DFT results

When ordered Mg₀.₂₅Cd₀.₂₅Zn₀.₅O [P3m1] is calculated with r2SCAN (remark: doubtful: it includes the strain energy of another functional's geometry), the E_form is -1.81 eV per atom. We ran PBEsol on CuPt-ordered In₀.₅Ga₀.₅Sb [R3m] (uniaxial [112̄0] strain of +2%, laterally clamped) and found that its softest optical mode frequency at q = 0 (negative if unstable) is 34.68 1/cm. We ran PET-OMAD-S (machine-learned potential) on Ti₂W₅ [Fmmm] ([100] axis strained uniaxially by +1%) and found that its cell volume per atom is 15.7 Å³ per atom. When 21R-carborundum is calculated with PBE, the cell volume per atom is 10.5 Å³ per atom. When SiC (P3m1) is measured, the volume is 10.34 Å³/atom (diffraction). We ran HSE06@PBE on ordered GaTe₀.₂₅Se₀.₂₅S₀.₅ [P3m1] (+1.6% biaxial strain parallel to (0001)) and found that its theoretical bandgap is 0.86 eV. We ran PBEsol on ScPb₂BiO₆ [Amm2] (cell parameters taken from ScPb₂TaO₆) and found that its theoretical bandgap is 0.00 eV. When ordered ZnGe₀.₅Si₀.₅N₂ [Pc] ([001] axis strained uniaxially by -0.5%) is calculated with LDA, the electron effective mass is 0.26 m₀. When a freestanding sheet of ordered GaTe₀.₅Se₀.₅ is calculated with r2SCAN (remark: doubtful), the electron affinity (EA) is 3.68 eV. We ran LDA on disilicon dinitride oxide (Si₂N₂O) [Cmc2₁] ([100] axis strained uniaxially by +2.4%) and found that its cell volume per atom is 12.0 Å³ per atom. Measurements on unstrained Si2N2O (Cmc21) find a volume of 11.82 Å³/atom (diffraction). When TaPtS₂Se₂ [C2/m] is calculated with rVV10, the cell volume per atom is 22.2 Å³ per atom. We ran PBE+D3(BJ) on ordered Mo₀.₇₅W₀.₂₅S₂ [Imm2] (+1% biaxial strain parallel to (010)) (remark: doubtful) and found that its electron effective mass is 0.62 m₀. When body-centered cubic elemental sodium is calculated with PBEsol, the D_calc is 1.063 g/cm3, the average nearest-neighbor distance ⟨dNN⟩ is 3.599 angstrom, the lattice constant a is 4.156 angstrom and the ⟨d⟩ from the Na site to its 8 NNs is 3.599 angstrom. Measurements on it find a density of 0.97 g/cm³ (bcc) and a = 4.29 Å (bcc, 298 K). When bismuth trioxide (Bi₂O₃) [Fd3̄m] is calculated with rev-vdW-DF2, the Poisson's ratio (Voigt–Reuss–Hill average) is 0.295. When α-cristobalite SiO2 [P41212] is calculated with PBE0@PBE, the theoretical bandgap is 8.17 eV. As measured, SiO2 (quartz, P3121) has a band gap of 9.0 eV (approximate). We ran PBE on CsCl-type TaW and found that its D(E) averaged from about 0.4 eV below to about 0.4 eV above EF is 0.717 states/eV per atom and its energy relative to the Cmmm ordering is -35.56 meV atom⁻¹. We ran HSE06@PBE on ordered HfS₀.₅Se₁.₅ [P3̄m1] (ordered, space group P3̄m1, 25% unlike pairs) and found that its theoretical bandgap is 1.02 eV. As measured, HfS0.5Se1.5 (alloy, P-3m1) has a band gap of 1.35 eV (300 K, optical absorption edge). We ran MACE-MPA-0 (machine-learned potential) on WCu₂Al [Fm3̄m] and found that its E_form is 0.25 eV per atom. When HfSi₄C₅ [P3m1] is calculated with optB88-vdW (remark: doubtful), the hole effective mass mh* harmonically averaged over directions is 0.809 m₀. We ran SCAN on TiSn [P6₃/mmc] and found that its D(E) averaged from about 0.2 eV below to about 0.2 eV above EF is 0.382 states/eV per atom and its average electron speed at the Fermi level is 2.637 10⁵ m/s. We ran SevenNet-0 (machine-learned potential) on Ir2Se3 [Pbcn] (+1.5% biaxial strain in the (001) plane) and found that its cell volume per atom is 18.7 Å³ per atom. We ran PBE on LaYSc₂O₆ [P3̄m1] (+1% biaxial strain parallel to (101̄0)) and found that its cell volume per atom is 14.7 Å³ per atom. When a freestanding sheet of SnVS₂Se₂ (cell parameters taken from SnHfS₂Se₂) is calculated with r2SCAN, the magnetization M is 0.15 μ_B/atom. When ordered NaTa₀.₅Nb₀.₅O₃ [R3] ([0001] axis strained uniaxially by -0.75%) is calculated with PBE, the cell volume per atom is 12.2 Å³ per atom. We ran PBEsol on NbRu₂IrO₈ [Imm2] and found that its cell volume per atom is 10.8 Å³ per atom. When MgZnSe2 [P3m1] (+0.75% uniaxial strain along [11-20]) is calculated with PBE, the electron effective mass is 0.13 m₀. We ran PBEsol on Ge3Si8C [Cm] (-4.5% uniaxial strain along [100]) and found that its cell volume per atom is 19.3 Å³ per atom. When LaScY₂O₆ [R3] is calculated with SevenNet-0+D3(BJ) (machine-learned potential), the Hill-averaged shear modulus GH is 51.98 GPa, the Hill Young's modulus EH is 138.7 GPa, the elastic stiffness c11 is 235.2 GPa, the elastic stiffness c12 is 130.4 GPa, the elastic stiffness c13 is 96.18 GPa and the elastic stiffness c33 is 168.1 GPa. We ran r2SCAN on willemite-II trisilicon tetranitride (-3% biaxial strain parallel to (111)) and found that its theoretical bandgap is 4.60 eV. In the lab, unstrained Si3N4 (amorphous) shows a band gap of 5.0 eV (stoichiometric). When CuMnAs2O7 [C2] is calculated with r2SCAN, the magnetization M is 0.00 μ_B/atom. We ran PBEsol on Li₂Co₃NbO₈ [R3̄m] and found that its E_form is -1.77 eV per atom. When Ga₅BN₄As₂ [P3m1] is calculated with PBEsol, the theoretical bandgap is 0.00 eV. We ran PBEsol on LaSc₂N₃ [P3̄m1] (cell parameters taken from YSc₂N₃) and found that its incompressibility is 234 GPa.